DFT results

formula  space group  system  theory  remark  result  measured
CaSb(10-10) surface  P6$_3$/mmc  thickness t = 16.4 Å  HSE06 hybrid DFT  -  calculated band gap 0.00 eV  -
As$_5$Sc$_6$Te  C2/m  yttrium substituting for scandium (site 2 of 2), sublattice concentration 1/18  HSE06 hybrid DFT  -  density of states within about 0.4 eV of the Fermi level 0.177 states/eV per atom  -
Sr2CoReO6  P21/c  -  r2SCAN meta-GGA  not the ground state  lattice constant a 5.592 Å; lattice constant b 5.563 Å; lattice constant c 9.632 Å  -
Cu4Al3  R-3  neutral Al-on-Cu antisite (next to 6 Al and 8 Cu), 28-atom cell  r2SCAN meta-GGA  -  mean outward shift of the defect site's first shell of neighbours 0.003 Å; largest shift of a host atom 0.059 Å  -
lead palladium oxide  Imma  silver substituting for palladium, sublattice concentration 1/8  r2SCAN meta-GGA  -  density of states within about 0.4 eV of the Fermi level 0.210 states/eV per atom  -
ordered W$_{0.5}$Mo$_{0.5}$STe  P2$_1$/m  iodine substituting for sulfur (next to 3 W), sublattice concentration 1/8  PET-OMat-S (machine-learned potential)  doubtful: it includes the strain energy of another functional's geometry  substitution energy 0.77 eV  -
CsCuO  I4/mmm  -  MACE-MPA-0 (machine-learned potential)  -  volume 25.6 Å³/atom  CsCuO (Ama2): volume = 25.60 Å³/atom (diffraction)
HfCuZn  P31m  In substituting for Zn, 1 in 9  r2SCAN meta-GGA  -  lattice constant a 6.808 Å; lattice constant c 3.562 Å; mean distance from the doped site to its 12 nearest neighbours 2.888 Å; change in volume per atom 1.698 %  -
TeO3  R-3c  Hf substituting for Te, 1 in 8  HSE06 hybrid DFT  -  calculated widest gap near the Fermi level 2.377 eV; calculated gap between filled and empty levels 0.000 eV; net spin moment of the cell 2 μB; largest spin moment on one atom 0.172 μB  undoped TeO3 (VF3-type rhombohedral (phase I, beta-TeO3), R-3c): band gap = 3.25 eV (powder)
V2Pt3Se5Te5  Cm  sheet, 1 layer  rVV10  -  net moment 0.13 μB/atom  -
Ni$_3$Sn  P6$_3$/mmc  -  optB88-vdW  doubtful: the average over energy may be far from the value at the Fermi level itself, and can even change the other way  density of states within about 0.4 eV of the Fermi level 0.812 states/eV per atom  -
Hf4CoP  P4/mcc  (101) surface, 8.1 Å film  r2SCAN meta-GGA  -  density of states within about 0.2 eV of the Fermi level 0.836 states/eV per atom  -
Ti6PtSn2  P-62m  -  HSE06 hybrid DFT  -  density of states within about 0.4 eV of the Fermi level 0.669 states/eV per atom  -
In$_3$Ru(100) surface  P4$_2$/mnm  thickness t = 10.5 Å  MACE-MPA-0+D3(BJ) (machine-learned potential)  -  surface energy 1.55 J/m2  -
Al$_2$YZn$_2$  I4/mmm  gallium substituting for aluminum, sublattice concentration 1/10  r2SCAN meta-GGA  -  density of states within about 0.4 eV of the Fermi level 0.255 states/eV per atom  -
lead dioxide  Pnma  -  HSEsol+SOC  doubtful  calculated band gap 0.45 eV  PbO2 (β, P42/mnm): optical gap = 1.7 eV
Ge$_4$NiPt$_2$(11-20) surface  R-3m  thickness t = 7.8 Å  r2SCAN meta-GGA  -  surface energy 1.05 J/m2  -
Nb2CN  P-6m2  As substituting for N (site 2 of 2), 1 in 12  r2SCAN meta-GGA  -  lattice constant a 3.032 Å; lattice constant c 17.35 Å; mean distance from the doped site to its 6 nearest neighbours 2.404 Å; change in volume per atom 2.737 %  -
AuIr$_2$Te$_4$  Fd-3m  bromine substituting for tellurium, sublattice concentration 1/32  r²SCAN+SOC  doubtful: it includes the strain energy of another functional's geometry  substitution energy 0.55 eV  -
Nb2Mo3  R-3m  (11-20) surface, 9.0 Å film  DFT (PBEsol)  -  work function 4.50 eV  -
InMgPt$_2$  I4/mmm  -  DFT (PBEsol)  without LO-TO splitting  top optical phonon 288 cm-1  -
Cu$_3$Pd$_2$Y$_2$  C2/m  -  PET-OMat-S (machine-learned potential)  -  energy of formation -0.52 eV/atom  -
C$_8$Hf$_3$NbTa$_4$  Cm  phosphorus substituting for carbon (site 2 of 8), sublattice concentration 1/24  r2SCAN meta-GGA  -  substitution energy 1.30 eV  -
SiTi$_8$(100) surface  I4/mmm  thickness t = 8.6 Å  r2SCAN meta-GGA  -  surface energy 2.08 J/m2  -
rubidium calcium chloride  R3c  neutral interstitial rubidium, 30 atoms per supercell  HSE06 hybrid DFT  -  calculated widest gap near the Fermi level 6.420 eV; calculated gap between filled and empty levels 0.000 eV  -
AuScSi(11-20) surface  P-6m2  thickness t = 6.3 Å  DFT (PBEsol)  -  surface energy 1.65 J/m2  -
Pd$_{14}$ScZn  P4/mmm  neutral antisite zinc on the palladium sublattice (site 3 of 5), 32 atoms per supercell  r2SCAN meta-GGA  -  mean outward shift of the defect site's first shell of neighbours -0.024 Å; largest shift of a host atom 0.045 Å  -
H$_6$IrNaPb  F-43m  manganese substituting for iridium, sublattice concentration 1/4  TASK  -  net spin moment of the cell 2 μB; largest spin moment on one atom 2.417 μB  -
CuCNS  P63mc  Te substituting for Cu, 1 in 8  DFT (PBEsol)  -  substitution energy 2.71 eV  -
As$_2$BRb$_3$  C2/c  -  HSE06 hybrid DFT  -  shortest distance between two atoms 1.871 Å  -
Al$_3$NP$_2$  P6$_3$mc  neutral aluminum vacancy defect (next to 1 N), 48 atoms per supercell  PBE0  -  calculated widest gap near the Fermi level 0.368 eV; calculated gap between filled and empty levels 0.000 eV  -
BaOSr$_2$  Fd-3m  potassium substituting for strontium, sublattice concentration 1/16  r²SCAN+rVV10  doubtful: the moment doesn't fit the electron count, so bands are partly filled on this k-mesh  net spin moment of the cell 4.075 μB; largest spin moment on one atom 0.167 μB  -